Calculated properties

Ni2Sn3 (space group P63/mmc) | DFT (LDA) | mean atomic volume 18 Å³ per atom
tetragonal lanthanum palladium manganese germanide LaPdMnGe₂ (space group I4̄m2, #119), (110) plane strained biaxially by +1% | r2SCAN+rVV10 | total magnetic moment per atom 0.8 μB per atom
triclinic Be₂Zn₃CdSe₃STe₂ (space group P1, #1) | DFT-PBEsol | average electronic part of the relative permittivity 7.476 | zero-frequency electronic refractive index (directional average) 2.734
cubic gallium aluminum nitride GaAl₃N₄ (space group P4̄3m, #215), (001) plane strained biaxially by -0.75% | GW (G0W0@r2SCAN) | calculated min. direct gap 5.009 eV [lab value: Al0.75Ga0.25N (alloy, wurtzite, P63mc): band gap 5.25 eV (film, 300 K, deep-UV photoluminescence)]